formula & symmetry & case & functional & remark & result & experimental value \\
\hline
InCu3O2 (indium copper oxide) & R-3m, rhombohedral & (0001) biaxial strain, ε = +1.2% & DFT (PBEsol) & without LO-TO splitting & highest optical phonon frequency at Γ 619 1/cm & - \\
AsI3 (arsenic triiodide) & R-3, rhombohedral & external pressure of 1 GPa & r²SCAN+D3(BJ) & - & volume 35 Å³ per atom & AsI3 (R-3) at ambient pressure: volume 40.19 Å³/atom (diffraction) \\
HT-lithium cobalt oxide & - & +1.5% [0001] uniaxial strain, lateral dimensions fixed & vdW-DF-cx & - & theoretical minimum vertical band gap 0.916 eV & - \\
Hf2ZrAl intermetallic & Pmm2, orthorhombic & - & DFT (PBEsol) & - & largest Zr–ligand distance in the first coordination shell 3.156 angstrom & - \\
CaSrTi2O6 (calcium strontium titanium oxide) & Pmm2, orthorhombic & - & DFT (PBE) & - & G_Hill 58.75 GPa; Young's modulus (Voigt–Reuss–Hill average) 147.4 GPa; ν_H 0.254; aggregate compressional wave velocity V_P 6.422 km/s; transverse wave speed c_T in a polycrystalline solid 3.686 km/s & - \\
CsRbCl2 (cesium rubidium chloride) & P-3m1, trigonal & - & DFT (PBEsol) & - & G_Hill 6.89 GPa; Young's modulus (Voigt–Reuss–Hill average) 17.98 GPa; c11 20.78 GPa; c12 11.97 GPa; c13 10.78 GPa & - \\
VWN2 & Imm2 & -2% uniaxial strain along [100] & DFT (PBE) & - & DOS near E_F (about ±0.2 eV) 0.512 states/eV per atom; ⟨v_F⟩ 4.038 10⁵ m/s; elastic strain energy 7.568 meV per atom; uniaxial stress σ (positive in tension) -12.85 GPa & - \\
La2Ni2In intermetallic & P4/mbm, tetragonal & sheared by +3.38% between the [100] and [001] axes & MACE-MPA-0 (machine-learned potential) & - & elastic strain energy 2.810 meV per atom; tangential stress 1.169 GPa & - \\
Mn2BiCl (manganese bismuth chloride) & P4mm, tetragonal & - & MACE-MPA-0 (machine-learned potential) & doubtful: it includes the strain energy of another functional's geometry & ΔE_f 0.1 eV/atom & - \\
delta-molybdenum mononitride & P6_3mc, hexagonal & (0001) biaxial strain, ε = +1% & PET-OMAD-S (machine-learned potential) & - & volume 10 Å³ per atom & unstrained MoN (P63mc): volume 10.01 Å³/atom (diffraction) \\
LaFeO3 & Pm-3m & at 3 GPa & DFT-LDA & - & net magnetic moment μ 0.5 μB/atom & LaFeO3 (orthorhombic perovskite, Pnma) at ambient pressure: saturation moment per atom 0.0088 μB (single crystal, in a saturating field, weak ferromagnetic moment of canted antiferromagnet, bulk) \\
ZrGeO4 (zirconium germanate) & Pmn2_1, orthorhombic & +3% (100) biaxial strain, out-of-plane dimension fixed & DFT (PBE) & - & hole effective mass m_h* harmonically averaged over directions 2.046 m_0; elastic strain energy 23.52 meV per atom; mean in-plane stress (negative in compression) 10.30 GPa & - \\
InBN2 & Cmm2, orthorhombic & - & optB88-vdW & - & volume 14 Å³ per atom & - \\
Ge3Si & P3m1, trigonal & (0001) biaxial strain, ε = -1.5% & DFT (PBE) & doubtful: the gap is so narrow that the bands may be inverted & hole effective mass m_h* harmonically averaged over directions 0.074 m_0 & - \\
TiSiC2 & R3m & +2.4% uniaxial strain along [0001] & DFT (PBEsol) & - & elastic strain energy 6.646 meV per atom; uniaxial stress σ (positive in tension) 7.795 GPa & - \\
Pb3Si5 (lead silicide) & Pmm2, orthorhombic & (001) biaxial strain, ε = +2% & DFT (PBE) & - & DOS near E_F (about ±0.2 eV) 0.211 states/eV per atom; mean in-plane stress (negative in compression) 1.284 GPa & - \\
Nb3V3GaGe (niobium vanadium gallium germanide) & R3, rhombohedral & - & PET-OMAD-S (machine-learned potential) & - & lowest q = 0 optical phonon frequency ν_opt (minus sign if imaginary) 112.7 1/cm & - \\
TaVO5 & Pmn21 & +1.5% biaxial strain in the (100) plane & PET-OMat-S (machine-learned potential) & - & elastic strain energy 4.275 meV per atom; mean in-plane stress (negative in compression) 3.214 GPa & - \\
SrO (strontium oxide) & P6_3/mmc, hexagonal & - & r2SCAN meta-GGA & - & ΔE_f -2.9 eV/atom & SrO (Fm-3m): formation enthalpy -590.4 kJ/mol, or -3.06 eV/atom (298 K) \\
SnZnO2 (tin zinc oxide) & P4mm, tetragonal & - & PBE+D3 & - & theoretical minimum vertical band gap 1.784 eV & - \\
3R-MoSSe & R3m, rhombohedral & - & DFT-LDA & - & ΔE_f -0.9 eV/atom & - \\
Ti3MoRuCo intermetallic & P4mm, tetragonal & (001) biaxial strain, ε = -1% & DFT (PBE) & - & net magnetic moment μ 0.1 μB/atom & - \\
Ag2CuIn intermetallic & P4/mmm, tetragonal & external pressure of 16 GPa & DFT (PBE) & - & DOS near E_F (about ±0.2 eV) 0.265 states/eV per atom & - \\
Ag2CuAl2 intermetallic & Immm, orthorhombic & (001) biaxial strain, ε = -0.5% & EAM (force field) & doubtful: it relaxed to a cell whose proportions differ from the given one's by over 8% & volume 16 Å³ per atom & - \\
K2NaCl3 (potassium sodium chloride) & P-3m1, trigonal & (0001) biaxial strain, ε = +1.5% & GW (G0W0@LDA) & - & theoretical minimum vertical band gap 7.951 eV & - \\
Sn4S3Se & Cmmm, orthorhombic & - & DFT (PBE) & - & ΔE_f -0.4 eV/atom & - \\
Sr2HgGa2O6 (strontium mercury gallium oxide) & R-3m, rhombohedral & - & DFT (PBEsol) & - & theoretical density 5.651 g/cm^3; mean nearest-neighbor separation 1.953 angstrom; cell length a 5.856 angstrom; c 18.15 angstrom; avg. NN distance at the Sr site (3 neighbors) 2.476 angstrom & - \\
Sc6HgAlC2 (scandium mercury aluminum carbide) & P4/mmm, tetragonal & - & DFT (PBEsol) & - & volume 18 Å³ per atom & - \\
hexagonal LaCl3 & P63/m & at 4 GPa & r2SCAN meta-GGA & - & cell length a 7.208 angstrom; c 4.345 angstrom; theoretical density 4.166 g/cm^3; mean nearest-neighbor separation 2.879 angstrom; shortest bond length from Cl to its first coordination sphere 2.879 angstrom; largest Cl–ligand distance in the first coordination shell 2.921 angstrom & LaCl3 (P63/m) at ambient pressure: density 3.84 g/cm³ (anhydrous, given as relative density); LaCl3 (hexagonal, P63/m) at ambient pressure: a = 7.483, c = 4.364 Å \\
NaBiGe2P4 & I-4, tetragonal & - & DFT (PBE) & - & volume 24 Å³ per atom & - \\
FePtPd2 & F-43m & - & SevenNet-0 (machine-learned potential) & - & lowest q = 0 optical phonon frequency ν_opt (minus sign if imaginary) 110.5 1/cm & - \\
MgZn3O4 (magnesium zinc oxide) & Cm, monoclinic & - & PET-OMat-S+D3(BJ) (machine-learned potential) & - & volume 12 Å³ per atom & - \\